Computed values

When Rb2Zn3(SeO3)4 (space group P21/c) (on the r2SCAN structure) is calculated with PBEsol-1/2, the calculated band gap is 5.53 eV.
We ran r2SCAN+rVV10 on Na3MoO4Cl (space group P4/nmm) and found that its calculated band gap is 4.78 eV.
When 3C-SiC (space group F-43m) is calculated with PBEsol, the calculated band gap is 1.24 eV. In experiments on it, the band gap is 2.36 eV (3C, 298 K).
When manganese(II) bromide (space group P-3m1) is calculated with HSE06+D3 (remark: D3 may have made this false), the calculated band gap is 4.57 eV. In experiments on MnBr2 (P-3m1), the band gap is 4.4 eV (film, 1 layer, 1.7 K, scanning tunnelling spectroscopy).
We ran r2SCANh on nickel sulfate (space group Cmcm) and found that its calculated band gap is 4.42 eV.
We ran HSE06 on K2Hg3Sn2S8 (space group Aea2) (on the r2SCAN+rVV10 structure) and found that its calculated band gap is 2.14 eV. Experimentally, it has a band gap of 2.39 eV (α, orthorhombic).
We ran LC-ωPBE on NaIn(TeO3)2 (space group Pbca) (r2SCAN-optimized structure) and found that its calculated band gap is 9.53 eV.
When RbAuCl4 (space group C2/c) (on the r2SCAN+rVV10 structure) is calculated with PBE0, the calculated band gap is 3.93 eV. Experimentally, it has an optical gap of 2.37 eV (layered ABX4 type, monoclinic, powder absorption spectroscopy).